Calculated properties

Task: estimate the r2SCAN meta-GGA result for a (201)-oriented surface of tetragonal B2Ca2O7Si [P-42_1m, no. 113].
Answer: surface energy 0.88 J/m2

As measured, SbSc (Fm-3m) has a formation enthalpy of -224 kJ/mol (298 K, direct synthesis calorimetry).
Task: estimate the rev-vdW-DF2 result for rock-salt SbSc.
Answer: formation energy -0.99 eV/atom

Measurements on HfO2 (PbCl2 type, Pnma) find a bulk modulus of 340 GPa.
Task: estimate the r2SCAN meta-GGA result for tetragonal HfO2 [P4_2/nmc, no. 137].
Answer: bulk modulus 201 GPa

Q: What does r2SCAN+rVV10 give for monoclinic AlInTe3 [Cm, no. 8]?
A: The shear modulus is 16 GPa and the Young's modulus is 39 GPa.

Q: What does r2SCAN meta-GGA give for a (0001)-oriented surface of ilmenite CdO3Sn [R-3, no. 148]?
A: The ionization energy is 6.43 eV.

Q: What does DFT (PBEsol) give for rhombohedral Cr7Re6 [R-3m, no. 166]?
A: The density is 14.91 g/cm³, the energy above competing phases is -22 meV/atom and the states at Fermi level is 0.86 per eV per atom.

Task: estimate the r2SCAN+rVV10 result for HfSbTe [Immm].
Answer: net magnetic moment 0.00 μB/atom

Task: estimate the the RPA on formation and cohesion (on r2SCAN's orbitals) result for Ni3P-type GeTa3.
Answer: cohesive energy by the RPA 7.33 eV per atom and formation energy by the RPA -0.31 eV per atom

Q: What does r2SCAN meta-GGA give for hexagonal N4SiTi6 [P6_3/mmc, no. 194]?
A: The density is 4.98 g/cm³, the energy above competing phases is 104 meV/atom, the cohesive energy is 6.27 eV/atom and the states at Fermi level is 0.59 per eV per atom.

Q: What does r2SCAN+U give for monoclinic O8V2W [Cm, no. 8]?
A: The bulk modulus is 97 GPa.

Q: What does r2SCAN meta-GGA give for orthorhombic BNi3 [Pnma, no. 62]?
A: The net magnetic moment is 0.00 μB/atom.

Task: estimate the r2SCAN meta-GGA result for rhombohedral LaLi2Si2Zn2 [R-3m, no. 166].
Answer: density 4.48 g/cm³, energy above competing phases -29 meV/atom, cohesive energy 3.29 eV/atom and states at Fermi level 0.20 per eV per atom

Task: estimate the diffusion Monte Carlo on cohesion (with LDA's fixed nodes, against r2SCAN) result for olivine-type Al2MgS4.
Answer: correction by diffusion Monte Carlo to the cohesive energy -0.02 eV per atom

Q: What does r2SCAN+rVV10 give for trigonal Ge3STe2 [P-3m1, no. 164]?
A: The volume is 23.8 Å³/atom.

Task: estimate the r2SCAN meta-GGA result for orthorhombic KSe3Tl [Cmc2_1, no. 36].
Answer: formation energy -0.63 eV/atom

Q: What does r2SCAN meta-GGA give for tetragonal As4La2Ni3 [P-4m2, no. 115]?
A: The shear modulus is 55 GPa.